crystal & space group & case & method & remark & result & experimental value \\
\hline
B1 ScS & - & - & DFT-PBEsol & - & E$_f$ -2.03 eV per atom & formation enthalpy = -413 kJ/mol, or -2.14 eV/atom (powder, 298 K, mass-loss Knudsen effusion) \\
zincblende AlP(110) slab & - & 9.7-Å-thick slab & MS2 & - & VBM depth below vacuum 6.03 eV & - \\
HfO2 & P42/nmc & (100) surface, 5.3 Å film & DFT-PBEsol & - & E$_{surf}$ 1.91 J/m2 & - \\
RbSO2F & P21/m & (001) surface, 6.8 Å thick layer & PBE0@PBE & - & VBM depth below vacuum 7.77 eV & - \\
TaNiB$_2$(001) slab & Pnma, no. 62 & 12.2-Å-thick slab & DFT-PBEsol & - & work function Φ 4.94 eV & - \\
MoN(11-20) slab & P6$_3$/mmc, no. 194 & 5.6-Å-thick slab & DFT-r2SCAN & - & D(E) averaged from about 0.2 eV below to about 0.2 eV above E$_F$ 0.497 states/eV per atom & - \\
CdZrCSe(11-20) slab & P3m1, no. 156 & 6.0-Å-thick slab & PBE0@PBE & - & calculated bandgap 2.43 eV & - \\
NbMoReS$_6$ & Cm, no. 8 & - & PBE+D3(BJ) & - & E$_f$ -1.01 eV per atom & - \\
MgCd$_2$Hg$_3$Te$_6$ & P3m1, no. 156 & - & PET-MAD-S 1.6 (machine-learned potential) & - & second-order elastic constant C$_{44}$ 7.98 GPa; VRH Poisson's ratio 0.385 & - \\
RbTlSnF$_6$(11-20) slab & P3m1, no. 156 & 9.3-Å-thick slab & DFT-PBE & - & calculated bandgap 4.86 eV & - \\
ordered Mg$_{0.25}$Zn$_{0.75}$O(010) slab & Amm2, no. 38 & 7.8-Å-thick slab & rigid-ion Morse (force field) & doubtful: the cell's symmetry or starting geometry may have kept it from a lower structure & E$_{surf}$ 2.92 J/m2 & - \\
ordered InSe$_{0.5}$S$_{0.5}$ & R3m, no. 160 & two-dimensional (2D) nanosheet, 1 ML & PBE+D3(BJ) & - & directional harmonic mean hole mass ⟨1/m$_h$*⟩⁻¹ 3.999 m0 & - \\
Hf$_2$ZrSe$_6$ & - & two-dimensional (2D) nanosheet & WC & - & electron affinity χ 5.16 eV & - \\
BaSr$_3$Ag$_8$As$_8$ & I4/mmm, no. 139 & - & PET-OMAD-S (machine-learned potential) & - & maximum phonon frequency at Γ (simulation cell) 195.1 1/cm; energy relative to the composition-weighted average of BaAg$_2$As$_2$ and SrAg$_2$As$_2$ in their I4/mmm forms 2.168 meV/atom & - \\
rocksalt BaSe(001) slab & Fm-3m, no. 225 & 9.8-Å-thick slab & LDA (VWN) & doubtful: it includes the strain energy of another functional's geometry & E$_{surf}$ 0.40 J/m2 & - \\
Li$_3$Ag$_2$(110) slab & P4/mmm, no. 123 & 4.5-Å-thick slab & DFT-r2SCAN & - & work function Φ 3.26 eV & - \\
LiFe6Si3Ge & R3m & - & PW91 & - & total magnetic moment per atom 0.81 Bohr magnetons per atom & - \\
MgO & - & (001) slab, ~8 Å thick, outermost Mg replaced by Cd & DFT (LDA) & - & electron affinity χ 3.04 eV & - \\
SiGe5N8 & Pm & C substituting for N (site 1 of 8), 1 in 16 & DFT-PBEsol & - & substitution energy 3.07 eV & - \\
TaV(100) slab & Cmmm, no. 65 & 9.6-Å-thick slab & SCAN & - & calculated bandgap 0.00 eV & - \\
Al$_4$SbPAs$_2$ & Pm, no. 6 & - & LAK & - & calculated width of the largest electronic gap close to E$_F$ 1.304 eV; calculated HOMO-LUMO energy gap ΔE$_{HL}$ 1.304 eV & - \\
IrCoPd$_2$As$_2$ & Pmn2$_1$, no. 31 & nickel on the palladium site (NiPd) (13-fold site), 25% Ni-doped & DFT-PBE & - & unit-cell edge length a 3.766 angstrom; cell length b 6.532 angstrom; unit-cell edge length c 7.078 angstrom; average nearest-neighbor distance at the 13-coordinate dopant site 2.835 angstrom; ΔV$_{atom}$/V$_{atom}$ -2.297 % & - \\
diamond cubic Si & Fd-3m, no. 227 & neutral oxygen interstitial ($\mathrm{O_{i}}$), 32-atom host supercell, chemical potentials taken from the elemental phases & WC & doubtful: it includes the strain energy of another functional's geometry & formation enthalpy -2.37 eV & - \\
AlH$_3$ & Fd-3m, no. 227 & neutral vacancy on the aluminum sublattice (VAl), calculated in a cell of 64 atoms & DFT-PBEsol & - & largest local spin magnetic moment μ$_{spin}$ 0.038 Bohr magnetons & - \\